Computed values

Measurements on Sb2S3 (Pnma) find a smallest direct gap of 1.72 eV (single crystal, direct, optical absorption). We ran HSEsol on Sb2S3 (R-3m) and found that its calculated lowest direct bandgap is 0.488 eV.
As measured, TiO2 (anatase, I41/amd) has a smallest direct gap of 3.5 eV. When TiO2-II is calculated with HSE06 hybrid DFT, the calculated lowest direct bandgap is 4.190 eV.
We ran GGA-PBE on the (11-20) surface of HgZnSeTe (R3m) (4.4 Å film) and found that its calculated lowest direct bandgap is 1.753 eV.
When the (010) face of NaLiS2 (C2/m) (6.9 Å slab) is calculated with DFT-LDA, the calculated lowest direct bandgap is 0.994 eV.
When an atomically thin sheet of Ge4H (H → Br in the outermost H layer) is calculated with HSE06 hybrid DFT, the calculated lowest direct bandgap is 0.699 eV.
We ran GGA-PBEsol on the (11-20) face of InGa2P2Sb (P3m1) (6.1 Å slab) and found that its calculated lowest direct bandgap is 0.208 eV.
We ran HSE06@PBE on the (11-20) face of Cd2SeTe (P3m1) (11.1 Å slab) and found that its calculated lowest direct bandgap is 1.973 eV.
We ran GGA-PBEsol on the (10-10) surface of PbCdS2 (R-3m) (6.9 Å film) and found that its calculated lowest direct bandgap is 1.339 eV.
We ran HSE06@PBE on the (10-10) surface of LaYO3 (R32) (3.5 Å film) and found that its calculated lowest direct bandgap is 4.805 eV.
When an atomically thin sheet of SO6I2 (C2/c) (2L) is calculated with DFT-LDA, the calculated lowest direct bandgap is 2.072 eV.
We ran PBE0@PBE on an atomically thin sheet of W2S3Se (P2/m) (1-layer-thick film) and found that its calculated lowest direct bandgap is 3.057 eV.
We ran DFT-LDA on TiSiC2 (P63mc) and found that its calculated lowest direct bandgap is 0.983 eV.
When an atomically thin sheet of BiSbS3 (Cm) (1-layer-thick film) is calculated with HSE06@PBE, the calculated lowest direct bandgap is 2.042 eV.
When the (11-20) face of MgZn3S2Te2 (P3m1) (6.3 Å slab) is calculated with GGA-PBE, the calculated lowest direct bandgap is 2.104 eV.
Measurements on Al2O3 (R-3c) find a band gap of 8.7 eV (α, single crystal). When α-Al2O3 (R-3c) is calculated with HSE06@PBE, the calculated lowest direct bandgap is 7.679 eV.
When bulk Ag3PS4 (Pmn21) is measured, the band gap is 2.43 eV (powder, diffuse reflectance). When the (100) face of Ag3PS4 (Pmn21) (15.1 Å slab) is calculated with GGA-PBEsol, the calculated lowest direct bandgap is 1.573 eV.
Measurements on InTe (P63/mmc) find a band gap of 2.1 eV (film, 1 layer, scanning tunnelling spectroscopy). When an atomically thin sheet of InTe (P-6m2) (1-layer-thick film) is calculated with HSE06@PBE, the calculated lowest direct bandgap is 2.227 eV.
In experiments on Bi2SeTe2 (R-3m), the band gap is 0.3 eV (n-type). When an atomically thin sheet of tetradymite-type Bi2SeTe2 (R-3m) (2L) is calculated with r2SCAN+D3(BJ), the calculated lowest direct bandgap is 0.853 eV.
We ran HSE06 hybrid DFT on BiSbTe3 (P2/m) and found that its calculated lowest direct bandgap is 0.353 eV.
Experimentally, bulk ZnSe0.5Te0.5 (alloy, F-43m) has a band gap of 2.3 eV. When the (11-20) surface of Zn2SeTe (P3m1) (4.2 Å film) is calculated with HSE06@PBE, the calculated lowest direct bandgap is 3.597 eV.
We ran DFT-LDA on Sc4InN5 (C2/m) and found that its calculated lowest direct bandgap is 1.270 eV.
When the (11-20) face of wurtzite SnC (H-passivated thin film, t = 10.7 Å) is calculated with HSE06@PBE, the calculated lowest direct bandgap is 2.771 eV.
When an atomically thin sheet of Janus SnSSe (P3m1) (1-layer-thick film) is calculated with PBEsol+D3, the calculated lowest direct bandgap is 1.375 eV.
When the (100) face of Cd3SSeTe (Imm2) (4.4 Å slab) is calculated with GGA-PBEsol, the calculated lowest direct bandgap is 1.585 eV.
Experiment gives bulk AlAs (F-43m) a smallest direct gap of 3.02 eV (300 K). We ran HSE06@PBE on the (10-10) face of wurtzite AlAs (P63mc) (6.9 Å slab) and found that its calculated lowest direct bandgap is 2.425 eV.
Experiment gives AlGa2N3 (alloy, P63mc) a band gap of 4.09 eV (film, photoluminescence peak). When the (100) face of AlGa2N3 (Imm2) (7.9 Å slab) is calculated with GGA-PBEsol, the calculated lowest direct bandgap is 1.942 eV.
Experimentally, bulk Si (Fd-3m) has a smallest direct gap of 3.37 eV (0 K, at Gamma point). When the (001) surface of diamond cubic Si (Fd-3m) (12.3 Å film, hydrogen-capped) is calculated with HSE06 hybrid DFT, the calculated lowest direct bandgap is 1.793 eV.
We ran HSE06@PBE on the (100) face of Li2AgAlN2 (Pmn21) (6.4 Å slab) (remark: doubtful: the cells may differ in a second way, such as a distortion that only some of them made, so their differences needn't come from the stated change) and found that its calculated lowest direct bandgap is 2.201 eV.
As measured, LaYS3 (P21/m) has a band gap of 2.0 eV (at an unstated temperature). When LaYS3 (P3m1) is calculated with GGA-PBE, the calculated lowest direct bandgap is 2.135 eV.
When the (11-20) face of RbKH2 (R-3m) (4.1 Å slab) is calculated with HSE06+D3(BJ), the calculated lowest direct bandgap is 3.288 eV.
When the (100) surface of Ga3AsP2 (Cmc21) (5.8 Å film) is calculated with GLLB-SC, the calculated lowest direct bandgap is 2.395 eV.
When Si3N4 (cubic spinel, Fd-3m) is measured, the band gap is 4.8 eV (powder, soft X-ray absorption and emission spectroscopy). We ran HSE06 hybrid DFT on beta-Si3N4 and found that its calculated lowest direct bandgap is 5.936 eV.